First-principles data

CrTe2 (chromium ditelluride) in Pnnm, +0.5% biaxial strain in the (001) plane / OFR2 (remark: not the ground state) / net magnetization: 0.00 μB per atom [experimental value: unstrained CrTe2 (P-3m1): saturation moment per atom 0.5667 μB]
Pt2NiPdGe2 in P-4m2 / DFT-PBEsol / unit-cell parameter a: 3.679 Å / unit-cell edge length c: 6.330 Å / calculated density: 13.58 g/cm³ / average nearest-neighbor distance ⟨d_NN⟩: 2.425 Å
La2Ti2O7 (lanthanum dititanate) in P2_1 / r2SCAN+D3(BJ) / directionally averaged hole effective mass (harmonic mean): 2.130 m_0
Co2V2Se3S3 in Pm / LAK / calculated VBM–CBM gap: 0.00 eV
Ag2InBiI6 in R3, on the lattice of K2InBiI6 / DFT-r2SCAN / effective mass of electrons: 0.50 m_0
Pd2PtHg2O8 in C2/m / DFT-PBEsol / median of the energy distribution of optical transitions: 3.226 eV / directionally averaged hole effective mass (harmonic mean): 3.432 m_0
MnRu5Si4 in P4/mmm / DFT-r2SCAN (remark: not the ground state) / formation energy: -0.59 eV/atom
C3H6N8 in P-1, +2% biaxial strain in the (001) plane / HISS / effective mass of electrons: 3.86 m_0
Na2TlInCl4 in Imma / PET-MAD-S 1.6 (machine-learned potential) / formation energy: -1.56 eV/atom
Y3Ru2Au in P4/mmm / DFT-PBEsol / B_0: 113 GPa
LaNiO2 in P4/mmm, at 5 GPa / DFT-PBEsol / DOS within ~0.2 eV of E_F: 0.313 states/eV per atom / avg. Fermi velocity v_F: 4.937 10⁵ m/s / electron spin polarization in an energy window around E_F: -7.43 % / largest atomic spin magnetic moment: 0.109 Bohr magnetons
Rb2TeCl4Br2 in I4/mmm / vdW-DF-cx / calculated VBM–CBM gap: 1.93 eV
NiCdC6N6 in Fm-3m / SG4 / B_0: 47 GPa
Fe5Co2Ni in R3m, +1.2% biaxial strain in the (0001) plane / DFT-PBEsol / net magnetization: 2.12 μB per atom
Hf3VS2Se6 in P3m1 / r2SCAN+D3(BJ) / DOS within ~0.4 eV of E_F: 0.240 states/eV per atom / electron spin polarization in an energy window around E_F: 66.93 % / largest atomic spin magnetic moment: 1.477 Bohr magnetons
V2PdNi3 in P4/mmm / DFT-HSE06 (remark: without LO-TO splitting) / highest phonon wavenumber at q = 0 (without LO–TO splitting): 299 cm-1